Calculated properties

Sr3Al3Ge2NbO14 (P321); MACE-MPA-0 (machine-learned potential); single-crystal elastic constant C44: 51.13 GPa; Poisson's ratio (Voigt–Reuss–Hill average): 0.289; longitudinal wave velocity of the polycrystalline aggregate: 5.971 km s⁻¹; aggregate shear-wave velocity VS: 3.252 km s⁻¹; Debye characteristic temperature from elastic data: 451.5 K
AgGaTe2 (I-42d); PET-MAD-S 1.6 (machine-learned potential); single-crystal elastic constant C44: 22.41 GPa; Poisson's ratio (Voigt–Reuss–Hill average): 0.336; longitudinal wave velocity of the polycrystalline aggregate: 3.403 km s⁻¹; aggregate shear-wave velocity VS: 1.692 km s⁻¹; Debye characteristic temperature from elastic data: 180.4 K; vs measured: longitudinal speed of sound = 2.99 km/s, Debye temperature = 212 K (chalcopyrite)
Cr2Rh3Cu (P4/mmm); SevenNet-0 (machine-learned potential); single-crystal elastic constant C44: 85.22 GPa; Poisson's ratio (Voigt–Reuss–Hill average): 0.415; longitudinal wave velocity of the polycrystalline aggregate: 5.227 km s⁻¹; aggregate shear-wave velocity VS: 1.990 km s⁻¹; Debye characteristic temperature from elastic data: 284.4 K
Fe2PtCoNi4 (P4/mmm); MACE-MPA-0 (machine-learned potential); single-crystal elastic constant C44: 132.3 GPa; Poisson's ratio (Voigt–Reuss–Hill average): 0.292; longitudinal wave velocity of the polycrystalline aggregate: 5.825 km s⁻¹; aggregate shear-wave velocity VS: 3.157 km s⁻¹; Debye characteristic temperature from elastic data: 459.4 K
FeNi2Au (R-3m); EAM (force field); single-crystal elastic constant C44: 37.31 GPa; Poisson's ratio (Voigt–Reuss–Hill average): 0.378; longitudinal wave velocity of the polycrystalline aggregate: 3.886 km s⁻¹; aggregate shear-wave velocity VS: 1.720 km s⁻¹; Debye characteristic temperature from elastic data: 246.2 K
Sc3ZrAu2 (P4/mmm); MACE-MPA-0 (machine-learned potential); single-crystal elastic constant C44: 47.46 GPa; Poisson's ratio (Voigt–Reuss–Hill average): 0.302; longitudinal wave velocity of the polycrystalline aggregate: 3.874 km s⁻¹; aggregate shear-wave velocity VS: 2.065 km s⁻¹; Debye characteristic temperature from elastic data: 249.2 K
W2MoSi2 (P4/mbm); r2SCAN meta-GGA; single-crystal elastic constant C44: 172.3 GPa; Poisson's ratio (Voigt–Reuss–Hill average): 0.326; longitudinal wave velocity of the polycrystalline aggregate: 5.732 km s⁻¹; aggregate shear-wave velocity VS: 2.915 km s⁻¹; Debye characteristic temperature from elastic data: 400.9 K
SrCaTe4 (P4/nbm); PET-OMat-S (machine-learned potential); single-crystal elastic constant C44: 18.28 GPa; Poisson's ratio (Voigt–Reuss–Hill average): 0.257; longitudinal wave velocity of the polycrystalline aggregate: 3.400 km s⁻¹; aggregate shear-wave velocity VS: 1.945 km s⁻¹; Debye characteristic temperature from elastic data: 199.4 K
Cd6Se5Te (P-3m1); PET-OMAD-S (machine-learned potential); single-crystal elastic constant C44: 34.33 GPa; Poisson's ratio (Voigt–Reuss–Hill average): 0.309; longitudinal wave velocity of the polycrystalline aggregate: 3.724 km s⁻¹; aggregate shear-wave velocity VS: 1.958 km s⁻¹; Debye characteristic temperature from elastic data: 229.0 K
CdHg3S3Te (R3m); N12; single-crystal elastic constant C44: 13.87 GPa; Poisson's ratio (Voigt–Reuss–Hill average): 0.356; longitudinal wave velocity of the polycrystalline aggregate: 3.183 km s⁻¹; aggregate shear-wave velocity VS: 1.505 km s⁻¹; Debye characteristic temperature from elastic data: 166.4 K
Fe3CoPdCu (P3m1); EAM (force field); single-crystal elastic constant C44: 51.02 GPa; Poisson's ratio (Voigt–Reuss–Hill average): 0.348; longitudinal wave velocity of the polycrystalline aggregate: 5.178 km s⁻¹; aggregate shear-wave velocity VS: 2.498 km s⁻¹; Debye characteristic temperature from elastic data: 363.2 K
Ti2Nb5 (R-3m); MACE-MPA-0 (machine-learned potential); single-crystal elastic constant C44: 23.18 GPa; Poisson's ratio (Voigt–Reuss–Hill average): 0.454; longitudinal wave velocity of the polycrystalline aggregate: 4.545 km s⁻¹; aggregate shear-wave velocity VS: 1.322 km s⁻¹; Debye characteristic temperature from elastic data: 171.3 K
rock-salt zirconium(III) nitride (Fm-3m); HSE06 hybrid DFT; single-crystal elastic constant C44: 131.5 GPa; Poisson's ratio (Voigt–Reuss–Hill average): 0.251; longitudinal wave velocity of the polycrystalline aggregate: 8.188 km s⁻¹; aggregate shear-wave velocity VS: 4.721 km s⁻¹; Debye characteristic temperature from elastic data: 684.1 K; vs measured: C44 = 138 GPa (rock salt), Poisson's ratio = 0.22 (sound velocity), Debye temperature = 515 K (B1, calorimetric, computed per mole of metal atoms, not per mole of all atoms, low-temperature specific heat)
Sc4ZrFe5 (P4/mmm); MACE-MPA-0 (machine-learned potential); single-crystal elastic constant C44: 38.67 GPa; Poisson's ratio (Voigt–Reuss–Hill average): 0.328; longitudinal wave velocity of the polycrystalline aggregate: 5.543 km s⁻¹; aggregate shear-wave velocity VS: 2.803 km s⁻¹; Debye characteristic temperature from elastic data: 373.6 K
Cs3OsS4 (I4/mmm); MACE-MPA-0 (machine-learned potential) (remark: doubtful: it relaxed to a cell whose proportions differ from the given one's by over 8%); single-crystal elastic constant C44: 2.47 GPa; Poisson's ratio (Voigt–Reuss–Hill average): 0.360
WHfSi3C5 (P3m1); PET-OMat-S (machine-learned potential); single-crystal elastic constant C44: 50.51 GPa; Poisson's ratio (Voigt–Reuss–Hill average): 0.306; longitudinal wave velocity of the polycrystalline aggregate: 6.505 km s⁻¹; aggregate shear-wave velocity VS: 3.437 km s⁻¹; Debye characteristic temperature from elastic data: 498.1 K
Cd2Cu4S5Se (P3m1); PET-OMat-S (machine-learned potential); single-crystal elastic constant C44: 9.20 GPa; Poisson's ratio (Voigt–Reuss–Hill average): 0.400; longitudinal wave velocity of the polycrystalline aggregate: 4.203 km s⁻¹; aggregate shear-wave velocity VS: 1.718 km s⁻¹; Debye characteristic temperature from elastic data: 211.3 K
Lu5IrIn4 (P4/mmm); PET-OMat-S (machine-learned potential); single-crystal elastic constant C44: 47.78 GPa; Poisson's ratio (Voigt–Reuss–Hill average): 0.302; longitudinal wave velocity of the polycrystalline aggregate: 3.180 km s⁻¹; aggregate shear-wave velocity VS: 1.693 km s⁻¹; Debye characteristic temperature from elastic data: 195.6 K
Sr2PdAl (R3m); DFT-LDA; single-crystal elastic constant C44: 3.30 GPa
Ta3Mn8Mg (P3m1); MACE-MPA-0 (machine-learned potential); single-crystal elastic constant C44: 54.79 GPa; Poisson's ratio (Voigt–Reuss–Hill average): 0.356; longitudinal wave velocity of the polycrystalline aggregate: 5.036 km s⁻¹; aggregate shear-wave velocity VS: 2.380 km s⁻¹; Debye characteristic temperature from elastic data: 338.2 K
Fe9Al3O2 (P-3m1); PET-OMat-S (machine-learned potential); single-crystal elastic constant C44: 21.31 GPa; Poisson's ratio (Voigt–Reuss–Hill average): 0.354; longitudinal wave velocity of the polycrystalline aggregate: 4.211 km s⁻¹; aggregate shear-wave velocity VS: 1.999 km s⁻¹; Debye characteristic temperature from elastic data: 274.4 K
Co4NiAg3 (R-3m); PET-OMat-S (machine-learned potential); single-crystal elastic constant C44: 49.41 GPa; Poisson's ratio (Voigt–Reuss–Hill average): 0.325; longitudinal wave velocity of the polycrystalline aggregate: 4.760 km s⁻¹; aggregate shear-wave velocity VS: 2.421 km s⁻¹; Debye characteristic temperature from elastic data: 339.2 K
U2W (I4/mmm); GGA-PBEsol; single-crystal elastic constant C44: 38.67 GPa
ordered Cd0.8Mg0.2S (I-4m2); PET-MAD-S 1.6+D3(BJ) (machine-learned potential); single-crystal elastic constant C44: 23.72 GPa; Poisson's ratio (Voigt–Reuss–Hill average): 0.387; longitudinal wave velocity of the polycrystalline aggregate: 4.353 km s⁻¹; aggregate shear-wave velocity VS: 1.872 km s⁻¹; Debye characteristic temperature from elastic data: 217.0 K
SnSbAs2 (R3m); r2SCAN+rVV10; single-crystal elastic constant C44: -10.07 GPa
Ni7Si (P-6m2); PET-OMat-S (machine-learned potential); single-crystal elastic constant C44: 49.77 GPa; Poisson's ratio (Voigt–Reuss–Hill average): 0.350; longitudinal wave velocity of the polycrystalline aggregate: 5.936 km s⁻¹; aggregate shear-wave velocity VS: 2.848 km s⁻¹; Debye characteristic temperature from elastic data: 432.3 K
ScIrPdB2 (I-4m2), cell parameters taken from ScIrCoB2; MACE-MPA-0 (machine-learned potential); single-crystal elastic constant C44: 113.8 GPa; Poisson's ratio (Voigt–Reuss–Hill average): 0.376; longitudinal wave velocity of the polycrystalline aggregate: 6.911 km s⁻¹; aggregate shear-wave velocity VS: 3.076 km s⁻¹; Debye characteristic temperature from elastic data: 462.2 K
GdGa2Sb (P4/mmm); SevenNet-l3i5 (machine-learned potential); single-crystal elastic constant C44: 20.02 GPa; Poisson's ratio (Voigt–Reuss–Hill average): 0.375; longitudinal wave velocity of the polycrystalline aggregate: 3.223 km s⁻¹; aggregate shear-wave velocity VS: 1.442 km s⁻¹; Debye characteristic temperature from elastic data: 170.4 K
MgMnRu4Ga2 (P4/mmm); PET-OMat-S (machine-learned potential); single-crystal elastic constant C44: 119.2 GPa; Poisson's ratio (Voigt–Reuss–Hill average): 0.302; longitudinal wave velocity of the polycrystalline aggregate: 5.681 km s⁻¹; aggregate shear-wave velocity VS: 3.023 km s⁻¹; Debye characteristic temperature from elastic data: 418.0 K
LaMnC2 (P41); PET-OMat-S (machine-learned potential); single-crystal elastic constant C44: 55.92 GPa; Poisson's ratio (Voigt–Reuss–Hill average): 0.314; longitudinal wave velocity of the polycrystalline aggregate: 5.806 km s⁻¹; aggregate shear-wave velocity VS: 3.022 km s⁻¹; Debye characteristic temperature from elastic data: 416.3 K
V3Ta4 (R-3); PET-OMAD-S (machine-learned potential); single-crystal elastic constant C44: 28.75 GPa; Poisson's ratio (Voigt–Reuss–Hill average): 0.431; longitudinal wave velocity of the polycrystalline aggregate: 3.918 km s⁻¹; aggregate shear-wave velocity VS: 1.368 km s⁻¹; Debye characteristic temperature from elastic data: 184.9 K
V9Nb4 (R-3m); PET-OMat-S (machine-learned potential); single-crystal elastic constant C44: 44.14 GPa; Poisson's ratio (Voigt–Reuss–Hill average): 0.387; longitudinal wave velocity of the polycrystalline aggregate: 5.604 km s⁻¹; aggregate shear-wave velocity VS: 2.402 km s⁻¹; Debye characteristic temperature from elastic data: 326.2 K